optB86b-vdW run on body-centered cubic Ni finished: magnetic moment per atom = 0.55 μB per atom [observed: Ni (bcc, Im-3m): saturation moment per atom 0.52 μB (film under 3.5 nm thick on GaAs(001))]
PBE run on CoCuSn₂ (space group Pnnm) finished: electronic DOS in a window of about ±0.2 eV centered on the Fermi energy = 0.598 states/eV per atom
PBE run on HgSiN₂ (space group Pna2₁), pressurized to 2.5 GPa finished: computed band gap = 0.60 eV
PET-OMat-S (machine-learned potential) run on L12-ordered Au₃Cu, +1.5% biaxial strain parallel to (001), zero out-of-plane strain (remark: without LO-TO splitting) finished: maximum zone-center phonon frequency (no LO-TO splitting) = 140 cm⁻¹
PET-OMat-S (machine-learned potential) run on PbZnSeTe (space group P3m1) finished: lowest zone-center optical phonon frequency (negative if imaginary) = 25.83 cm⁻¹
PBE0@PBE run on Sn₂CO₆ (space group C2) finished: computed minimum direct energy gap = 4.012 eV
PET-OMAD-S (machine-learned potential) run on BaCaSi₄ (space group P2/m), +1% strain applied along the [010] axis finished: atomic volume = 22.8 Å^3/atom
LDA run on PbSnAs₂ (space group P6̄m2), lattice parameters set to PbSnSb₂ values finished: mean nearest-neighbour distance = 2.972 Å, average distance from the As site to its 5 nearest neighbors = 2.998 Å
HSE06@PBE run on Li₂CdSnS₄ (space group Pmn2₁), +3% biaxial strain parallel to (010), zero out-of-plane strain finished: computed band gap = 2.78 eV [observed: unstrained Li2CdSnS4 (orthorhombic, Pmn21): band gap 3.26 eV]
PBEsol run on CuGaSSe (space group I212121) finished: heat of formation = -0.53 eV atom⁻¹
PBE+U run on Y₂FeCoO₆ (space group P2₁/c) finished: heat of formation = -2.77 eV atom⁻¹
PET-OMAD-S+D3(BJ) (machine-learned potential) run on Sb₄STe₅ (space group Pm) finished: G_VRH = 19.55 GPa, isotropic Young's modulus in the Voigt–Reuss–Hill (VRH) scheme = 51.17 GPa
PBEsol run on Sr₂RuSnO₆ (space group I4/m), -0.5% strain applied along the [001] axis finished: magnetic moment per atom = 0.20 μB per atom
MACE-MPA-0 (machine-learned potential) run on willemite-II Si3N4 (space group I-43d), +3% biaxial strain in the (111) plane finished: atomic volume = 10.2 Å^3/atom [observed: unstrained Si3N4 (P63/m): volume 10.40 Å³/atom (295 K, diffraction)]
PBEsol run on Li₂CaGeO₄ (space group I4̄2m), (001)-plane biaxial strain: -1.5% (remark: without LO-TO splitting) finished: maximum zone-center phonon frequency (no LO-TO splitting) = 712 cm⁻¹
PBE+D3 run on In₂GaAl₃As₆ (space group Cm), (010)-plane biaxial strain: +2% finished: computed minimum direct energy gap = 0.177 eV
LDA run on Mg₄Sb₂Se (space group P4/mmm) finished: lowest zone-center optical phonon frequency (negative if imaginary) = -36.30 cm⁻¹
PBE run on SrPbTi₂O₆ (space group I4mm), +1.5% strain applied along the [100] axis finished: computed minimum direct energy gap = 2.107 eV
PBE run on MgIn2SnO6 (space group P-6m2) finished: crystallographic density Dx = 5.925 g/cc, mean nearest-neighbour distance = 2.055 Å, lattice parameter a = 3.570 Å, c lattice constant = 11.90 Å, average distance from the Mg site to its 5 nearest neighbors = 2.058 Å
MACE-MPA-0 (machine-learned potential) run on Mn₂PAs (space group Pmn2₁) (remark: without LO-TO splitting) finished: maximum zone-center phonon frequency (no LO-TO splitting) = 332 cm⁻¹
PBEsol run on LaCu₂Ge₂ (space group I4/mmm) finished: crystallographic density Dx = 7.761 g/cc, mean nearest-neighbour distance = 2.594 Å, lattice parameter a = 4.177 Å, c lattice constant = 10.09 Å, average distance from the La site to its 16 nearest neighbors = 3.243 Å [observed: a = 4.265, c = 10.17 Å (CeAl2Ga2 type)]
PBE run on Ti4Co5Ni (space group P4/mmm), +1.6% uniaxial strain along [100] (remark: doubtful) finished: magnetic moment per atom = 0.36 μB per atom
PBE run on KLaNb2O6 (space group P4/mmm) finished: heat of formation = -2.77 eV atom⁻¹
PBE run on TiOCl, sheet finished: electronic DOS in a window of about ±0.2 eV centered on the Fermi energy = 0.501 states/eV per atom